Formula & Space group & Method & Volume per atom [Å³/atom] & experimental value \\
\hline
orthorhombic Ca$_{3}$Pt$_{2}$As$_{3}$ & Cmcm, no. 63 & r²SCAN & 21.9 & - \\
monoclinic Zn$_{2}$MnS$_{3}$ & Cc, no. 9 & r²SCAN & 20.2 & - \\
trigonal Ba$_{3}$AlSb$_{2}$O$_{9}$ & P$\bar{3}$m1, no. 164 & r²SCAN & 13.5 & - \\
tetragonal Li$_{5}$HgCd$_{4}$ & P4/mmm, no. 123 & r²SCAN & 17.8 & - \\
BaPd6O12 & C2/m & r²SCAN & 12.3 & - \\
monoclinic Sc$_{6}$Ge$_{2}$SbTe$_{3}$ & C2/m, no. 12 & r²SCAN & 24.1 & - \\
rhombohedral Zn$_{3}$GaRhO$_{6}$ & R3m, no. 160 & r²SCAN & 11.2 & - \\
orthorhombic NH$_{4}$CdBr$_{3}$ & Pnma, no. 62 & r2SCAN+rVV10 & 16.9 & - \\
orthorhombic Y$_{3}$CoCu$_{2}$ & Pnma, no. 62 & r²SCAN & 21.6 & - \\
cubic Mg$_{3}$Pd$_{20}$Si$_{6}$ & Fm$\bar{3}$m, no. 225 & r²SCAN & 15.1 & - \\
cubic LaCu$_{3}$Pd$_{4}$O$_{12}$ & Im$\bar{3}$, no. 204 & r²SCAN & 10.7 & - \\
Ti2CoPd9 & P4/mmm & r²SCAN & 14.6 & - \\
CsScP2SeS6 & C2 & r2SCAN+rVV10 & 26.4 & - \\
WIr7 & Fm-3m & r²SCAN & 14.3 & - \\
orthorhombic SrRh$_{5}$As$_{2}$ & Immm, no. 71 & r²SCAN & 16.8 & - \\
monoclinic CsCuPaTe$_{4}$ & P2$_{1}$/m, no. 11 & r2SCAN+rVV10 & 32.9 & - \\
orthorhombic Ca$_{3}$SnTe$_{4}$ & Cmmm, no. 65 & r2SCAN+rVV10 & 32.2 & - \\
orthorhombic MgCu$_{2}$P$_{4}$ & Fddd, no. 70 & r²SCAN & 16.6 & - \\
tetragonal Sr$_{3}$BiS$_{4}$ & I4/mmm, no. 139 & r2SCAN+rVV10 & 26.9 & - \\
C16H10Cu3N7S3 & P1 & r2SCAN+rVV10 & 12.0 & volume 12.88 Å³/atom (293 K, diffraction) \\
tetragonal TiNb$_{2}$Ru$_{5}$B$_{2}$ & P4/mbm, no. 127 & r²SCAN & 13.0 & - \\
orthorhombic Pd$_{4}$GaBi & Pmna, no. 53 & r²SCAN & 17.3 & - \\
tetragonal Ba$_{2}$Pd$_{7}$ZnP$_{3}$ & I$\bar{4}$m2, no. 119 & r²SCAN & 18.6 & - \\
CsCoAcF6 & Imma & r2SCAN+U & 18.4 & - \\
trigonal KNaPaCl$_{6}$ & P$\bar{3}$1c, no. 163 & r2SCAN+rVV10 & 31.0 & - \\
orthorhombic Ba$_{2}$YSb$_{2}$ & Ibam, no. 72 & r2SCAN+rVV10 & 40.8 & - \\
tetragonal MnFeRhAl & P$\bar{4}$m2, no. 115 & r²SCAN & 13.2 & - \\
monoclinic ZrTiN & C2/m, no. 12 & r²SCAN & 14.4 & - \\
monoclinic Rb$_{2}$PbGeBr$_{6}$ & P2$_{1}$/c, no. 14 & r2SCAN+rVV10 & 34.5 & - \\
PbAc2CoO6 & P21/c & r2SCAN+U & 14.4 & - \\
NaPb2IO6 & Fm-3m & r²SCAN & 13.6 & - \\
orthorhombic BaPt$_{2}$Al$_{5}$ & Immm, no. 71 & r²SCAN & 20.0 & - \\